Computed values

Task: estimate the PBEsol result for the (11-20) surface of InGaMgO4 (space group R3m) (8.4 Å film).
Answer: CBM depth below vacuum 4.24 eV

Q: What does PBEsol+D3(BJ) give for a 2D form of GaS (gallium sulfide) (space group R-3m) (layer number N = 1)?
A: The calculated lowest direct band-gap energy E_dir is 2.446 eV.
Experimentally, GaS (3-layer polytype, R-3m) has a band gap of 2.55 eV (film, room-temperature photoluminescence).

Task: estimate the PBEsol result for the intermetallic Ta2WCo9(0001) surface (space group R-3m) (6.1 Å slab).
Answer: E_vac − EF 5.09 eV

Q: What does HSE06@PBE give for a 2D form of Sb2SeTe2 (space group R3m) (thickness of 3 layers)?
A: The calculated lowest direct band-gap energy E_dir is 0.316 eV.
In experiments on bulk Sb2SeTe2 (alloy, R-3m), the band gap is 0.42 eV (98 K, FTIR).